the NbTiSc2Ge2(001) surface (P-4m2) (22.0 Å thick film) was studied in GGA-PBEsol, where its WF equals 2.92 eV.
the AlWTi2(110) surface (P4/mmm) (11.4 Å thick film) was studied in GGA-PBEsol, where its WF equals 4.60 eV.
Se_Si in alpha-cristobalite silicon dioxide (P41212) (site fraction 1/8) was studied in r2SCAN-L (remark: doubtful: it includes the strain energy of another functional's geometry), where its substitutional energy equals 8.23 eV.
Within GFN1-xTB (tight binding), W2Nb4TaZrS16 (Amm2) is found to have an average volume per atom of 17.2 Å³/atom.
Within GGA-PBEsol, a neutral O vacancy (site 1 of 8) in HfSn2GeO8 (Cm) (36-atom cell, from the pure elements) is found to have a defect formation enthalpy ΔH_f of 4.11 eV.
Within DSH, Mo_W in cation-ordered wurtzite WZn3N4 (site fraction 1/4) is found to have a calculated width of the largest electronic gap close to E_F of 4.042 eV and a calculated occupied-unoccupied gap of 4.042 eV. In experiments on undoped WZn3N4 (Pmn21), the band gap is 4.0 eV (powder, diffuse reflectance).
Within GGA-PBEsol, the Ni2Cr(001) surface (I4/mmm) (10.7 Å thick film) is found to have a D(E) averaged from about 0.2 eV below to about 0.2 eV above E_F of 1.232 states/eV per atom.
Zr3Y4O12 (R-3) was studied in r²SCAN, where its average volume per atom equals 12.9 Å³/atom.
the InFeHf2(110) surface (P4/mmm) (6.4 Å thick film) was studied in r²SCAN (remark: doubtful), where its D(E) averaged from about 0.2 eV below to about 0.2 eV above E_F equals 0.876 states/eV per atom.
GaV4Ta4Ge3 (P2/m) was studied in r²SCAN, where its average volume per atom equals 15.0 Å³/atom.
Within r²SCAN, the Fe2Mg(10-10) surface (P63/mmc) (12.4 Å thick film) is found to have a WF of 3.84 eV.
perovskite YGaO3 (Pnma) was studied in r²SCAN, where its cell parameter a equals 5.544 Å, its b equals 7.555 Å and its lattice parameter c equals 5.263 Å.